Computed values

compound & symmetry & case & method & remark & result & experimental value \\
\hline
HfZrSeS3O2 & - & As substituting for O (next to 1 S) in a sheet, under -2% of biaxial strain in its plane, 12.5% As & DFT-PBE & doubtful: the moment doesn't fit the electron count, so bands are partly filled on this k-mesh & total magnetic moment per cell 0.591 μ_B; largest on-site spin moment 0.119 μ_B & - \\
FeTaS4 & P-6m2 & - & DFT (r2SCAN) & - & near-Fermi-level density of states (DOS, window half-width ≈ 0.4 eV) 0.519 states/eV per atom; near-E_F spin polarization 1.58 %; largest on-site spin moment 2.179 μ_B & - \\
CuBa₂O₂Cl & No. 166 & substitutional zinc on the copper site (ZnCu), substitution level 1/4 & DFT-PBEsol & - & substitution energy E_sub 0.90 eV & - \\
ScMgAlO4 & Imma & - & DFT-PBEsol & - & volume per atom 10.8 Å³ per atom & - \\
AlGaO₃ & No. 148 & - & revPBE+D3(BJ) & - & calculated minimum direct band gap 4.296 eV & AlGaO3 (alloy, R-3c): band gap = 6.45 eV (film, XPS energy-loss onset) \\
NbTaO₅ & No. 2 & - & DFT-PBEsol & - & ΔE_mix vs. C2/c Nb₂O₅ and C2/c Ta₂O₅ 1.413 meV atom⁻¹ & - \\
CoMn & No. 187 & (11-20) surface, 4.9 Å thick & DFT-PBEsol & doubtful & surface energy 3.73 J/m^2 & - \\
SnPb₄Se₅ & No. 139 & (100) surface, 8.8 Å thick & DFT (r2SCAN) & - & ionization potential 4.68 eV & - \\
L1₀-ordered AuAg & - & - & EAM (force field) & - & Hill-averaged shear modulus G_H 34.50 GPa; Hill-averaged Young's modulus 95.48 GPa; mixing energy relative to Au and Ag in the Fm-3m structure 1.001 meV atom⁻¹ & - \\
PtNiSi2 & - & (010) film, about 12 Å thick (on the ordered crystal's own axes) & DFT-PBE & - & near-Fermi-level density of states (DOS, window half-width ≈ 0.2 eV) 0.489 states/eV per atom & - \\
iron palladium & No. 166 & (11-20) surface, 4.0 Å thick & DFT-PBE & - & vacuum work function 4.28 eV & - \\
CsCl-type rubidium iodide & No. 221 & substitutional tellurium on the iodine site (TeI), substitution level 1/16 & DFT-PBEsol & doubtful: it includes the strain energy of another functional's geometry & substitution energy E_sub 2.89 eV & - \\
GaInAs₂ & No. 156 & (11-20) surface, 6.3 Å thick & DFT-PBE & - & calculated minimum direct band gap 1.240 eV & bulk Ga0.5In0.5As (alloy, F-43m): band gap = 0.81 eV \\
CaSr₃Si₈ & No. 21 & - & PBE+D3(BJ) & doubtful: it includes the strain energy of another functional's geometry & formation energy from the elements -0.42 eV/atom & - \\
GaScO₃ & No. 62 & (001) surface, 10.0 Å thick & DFT (r2SCAN) & - & surface energy 1.71 J/m^2 & - \\
Bi2InSbTe6 & Cm & sheet, 1 layer & r²SCAN+D3(BJ) & - & calculated E_gap 0.75 eV & - \\
scandium(III) nitride & - & slab cut parallel to the (110) plane, approximately 10 Å thick, with Zr on the outermost Sc sites & revPBE & - & vacuum work function 2.21 eV & - \\
tetragonal tin(II) oxide & - & substitutional copper on the tin site (CuSn), substitution level 1/16 & rVV10 & - & near-Fermi-level density of states (DOS, window half-width ≈ 0.4 eV) 0.099 states/eV per atom; near-E_F spin polarization -40.58 %; total magnetic moment per cell 0.963 μ_B; largest on-site spin moment 0.541 μ_B & - \\
nickel & - & (111) surface, 8.1 Å thick & DFT (LDA) & - & net magnetic moment μ 0.65 μB per atom & - \\
InAlSbBi & No. 160 & - & DFT-PBE & - & bulk modulus B_0 38 GPa & - \\
AuNa₂KO₂ & No. 58 & - & HSE06@PBE & - & calculated largest gap near E_F 3.547 eV; calculated electronic gap between occupied and empty levels 3.547 eV & - \\
diamond cubic Si & Fd-3m & (001) surface, 5.4 Å film, hydrogen-capped & HSE06@PBE & - & electron affinity (EA) 3.07 eV & - \\
MoWGeSi₃ & No. 38 & (010) surface, 9.2 Å thick & PET-OMat-S (machine-learned potential) & - & surface energy 1.84 J/m^2 & - \\
CuAu-ordered AlGaN₂ & - & substitutional germanium on the gallium site (GeGa), 12.5% Ge substitution & DFT (LDA) & - & calculated largest gap near E_F 3.047 eV; calculated electronic gap between occupied and empty levels 0.000 eV & - \\